DFT results

luzonite-type Ga3InAs4 by GFN1-xTB (tight binding) → bulk modulus B0 61 GPa
Mg2HgZn3S6 (space group P3m1) by MACE-MPA-0+D3(BJ) (machine-learned potential) → bulk modulus B0 66 GPa
L21 TiCo2Mn by DFT (PBE) → bulk modulus B0 172 GPa
Cd2BiAsS6 (space group P-31c) by PET-MAD-S 1.6 (machine-learned potential) → bulk modulus B0 45 GPa
ScInN2 (space group R-3m) by PET-MAD-S 1.6 (machine-learned potential) → bulk modulus B0 198 GPa
ZrTaCSi (space group R3m) by MACE-MPA-0 (machine-learned potential) → bulk modulus B0 130 GPa
Cd4S3Te (space group R-3m) by PET-OMAD-S (machine-learned potential) → bulk modulus B0 71 GPa
YLuSi2O7 (space group C2) by MACE-MPA-0 (machine-learned potential) → bulk modulus B0 142 GPa
InGaSeTe (space group P-6m2) by PBE+D3(BJ) → bulk modulus B0 27 GPa
SnSi5C6 (space group Pm) by PET-MAD-S 1.6 (machine-learned potential) → bulk modulus B0 196 GPa
Ge2Al2Se5 (space group P-3m1) by DFT (LDA) → bulk modulus B0 44 GPa
Nb (space group Im-3m) by DFT (PBEsol) → bulk modulus B0 183 GPa; vs experiment: bulk modulus 170 GPa
C15 ZrFe2 by SevenNet-0 (machine-learned potential) → bulk modulus B0 147 GPa; vs experiment: bulk modulus 148.2 GPa
Ti3CuAl2 (space group P2/m) by EAM (force field) → bulk modulus B0 100 GPa
Y5GaN6 (space group P-6m2) by DFT (PBEsol) → bulk modulus B0 137 GPa
galena (PbS) (space group Fm-3m) by revTPSS → bulk modulus B0 59 GPa; vs experiment: bulk modulus 58.6 GPa (galena, 298 K, adiabatic, from single-crystal constants)
TiRu (space group Pm-3m), lattice fixed to that of HfRu by optB88-vdW → bulk modulus B0 103 GPa
cubic Cu2S by PBE+D4 → bulk modulus B0 112 GPa
Cd2SnZnO4 (space group Amm2) by PBE+D3(BJ) → bulk modulus B0 90 GPa
Ga4TeSeS2 (space group P3m1) by MACE-MPA-0+D3(BJ) (machine-learned potential) → bulk modulus B0 28 GPa
Hg5S3Se2 (space group R3m) by MACE-MPA-0 (machine-learned potential) → bulk modulus B0 44 GPa
LiGaC (space group F-43m) by DFT (PBEsol) → bulk modulus B0 131 GPa
VPtSi (space group F-43m), lattice fixed to that of VRuSi by DFT (PBEsol) → bulk modulus B0 236 GPa
wurtzite InP (space group P63mc) by vdW-DF-C09 → bulk modulus B0 64 GPa; vs experiment: InP (zincblende, F-43m): bulk modulus 71.1 GPa (300 K, derived from measured elastic constants, ultrasonic wave velocity)
Ga2AlNAs2 (space group Cm) by PET-OMat-S (machine-learned potential) → bulk modulus B0 81 GPa
GaAl3As3Sb (space group Pmm2) by DFT (PBEsol) → bulk modulus B0 66 GPa
B2NP (space group P3m1) by PET-OMat-S (machine-learned potential) → bulk modulus B0 210 GPa
La2CdGe (space group Amm2) by PET-OMAD-S (machine-learned potential) → bulk modulus B0 53 GPa
gamma-Ni by CHGNet 0.3.0 (machine-learned potential) → bulk modulus B0 216 GPa; vs experiment: bulk modulus 183 GPa (polycrystal, 293 K)
MgNiFe4O8 (space group F-43m) by PET-OMat-S (machine-learned potential) → bulk modulus B0 46 GPa
Sb4Se3Te3 (space group P2/m) by PET-OMAD-S+D3(BJ) (machine-learned potential) → bulk modulus B0 49 GPa
ZrWS2Se2 (space group Pm) by GFN1-xTB (tight binding) (remark: doubtful: it relaxed to a cell whose proportions differ from the given one's by over 8%) → bulk modulus B0 52 GPa